First-principles data

## trigonal ZrWC (P3m1), point defect Zr(W)^×, 27-atom simulation cell, with respect to the elemental phases
GGA-PBE results
E_form: -0.61 eV

## gray arsenic (R-3m)
AM05 results
average volume per atom: 22.0 Å³ per atom
measured: volume = 21.53 Å³/atom (diffraction)

## RbMg2AsSe (I-4m2), neutral Rb interstitial, under -1% of biaxial strain in the (001) plane (on the ordered crystal's own axes), 25-atom cell, from the pure elements
AM05 results
remark: doubtful: it includes the strain energy of another functional's geometry
E_form: -0.08 eV

## BiSbSe3, point defect V(Bi)^× in a sheet, 35-atom host supercell
GGA-PBEsol results
remark: doubtful
work function φ: 5.57 eV

## monoclinic ordered Na0.5Li0.5SbSe2 (Cm), (010) slab, film 5.7 angstroms in thickness
HSE06@PBE results
electron affinity: 4.11 eV

## rutile magnesium fluoride (P42/mnm), point defect V(F)^×, F-rich chemical potentials, 24 atoms per supercell, biaxial ε_∥ = +1.5% in (001)
SevenNet-0 (machine-learned potential) results
E_form: 5.16 eV

## MgIn2Se4 (R-3m), Fe substituting for Mg, 1 in 4
rev-vdW-DF2 results
max. atomic spin moment m_s: 3.323 μB

## Al2O3 (R3m), (11-20) surface, 4.5 Å film
r²SCAN results
valence band maximum below the vacuum level: 6.65 eV

## rhombohedral In2SiS (R3m), point defect In(Si)^×, 28-atom host supercell
DFT-LDA results
average outward displacement of the defect's nearest neighbors: 0.147 Å
max. displacement of host atoms: 0.198 Å

## rhombohedral lithium hydride (R-3m), -2.4% biaxial strain in the (111) plane
HSE results
calculated largest E_g near the Fermi energy: 3.970 eV
calculated energy of the lowest unoccupied state relative to the highest occupied state: 3.970 eV

## ZrNi4As2 (P42/mnm), (001) surface, 9.3 Å film
GGA-PBEsol results
average nearest-neighbour interatomic distance: 2.374 Å
slab thickness between the outermost nuclei: 7.765 Å
shortest nearest-neighbor distance: 2.275 Å

## orthorhombic ordered W0.6Mo0.4 (Fmmm), (010) slab, film 6.7 angstroms in thickness
optB88-vdW results
remark: doubtful: it includes the strain energy of another functional's geometry
surface energy γ: 3.33 J m-2

## Ge2Si (P3m1), neutral O interstitial, 36-atom cell, Si-rich
MACE-MPA-0 (machine-learned potential) results
remark: doubtful
E_form: -2.15 eV

## monoclinic ordered Sc0.6Ga0.2Al0.2N (Cm), point defect V(Sc)^× (site 3 of 3), 30-atom host supercell
r²SCAN results
remark: doubtful: the moment doesn't fit the electron count, so bands are partly filled on this k-mesh
total magnetic moment per cell: 1.583 μB
max. atomic spin moment m_s: 0.563 μB

## GaAlNAs (P3m1), (11-20) surface, 10.6 Å film
r²SCAN results
electron affinity: 4.02 eV

## monoclinic GaPb2Sn2 (P2/c)
GGA-PBEsol results
lattice parameter along the a axis: 6.115 Å
length of lattice vector b: 6.654 Å
lattice parameter c: 6.650 Å
crystallographic density D_x: 8.856 g/cc
average nearest-neighbour interatomic distance: 2.950 Å
angle β between the conventional lattice vectors a and c: 90.17 degrees

## tetragonal LaSbTe (P4/nmm)
AM05 results
remark: doubtful
density of states within about 0.4 eV of the Fermi energy: 0.227 states/eV per atom

## monoclinic ordered BiSBr0.25Cl0.75 (Pm)
LAK results
remark: doubtful: it includes the strain energy of another functional's geometry
E_form: -0.79 eV/atom

## monoclinic ordered Al0.5In0.5BN2 (Cm)
GGA-PBEsol results
remark: doubtful: the cell and its end members may not have kept one structure
mixing enthalpy with respect to Cm AlBN2 and Cm InBN2: 27.71 meV atom⁻¹

## CoTi, (110) slab, thickness ~8 Å, Mn replacing the outermost Ti atoms
PW91 results
net spin moment: 1.18 μ_B/atom

## orthorhombic aluminum antimonide (Cmcm)
DFT-LDA results
density of states within about 0.4 eV of the Fermi energy: 0.378 states/eV per atom

## cubic LaFe4P12 (Im-3)
SCAN results
density of states within about 0.4 eV of the Fermi energy: 0.284 states/eV per atom

## manganese phosphorus trisulfide, freestanding sheet
HSE results
remark: not the ground state
max. atomic spin moment m_s: 4.446 μB

## rhombohedral LaAgF4 (R-3m)
GGA-PBEsol results
lowest zone-center optical phonon frequency (negative if imaginary): 43.74 cm-1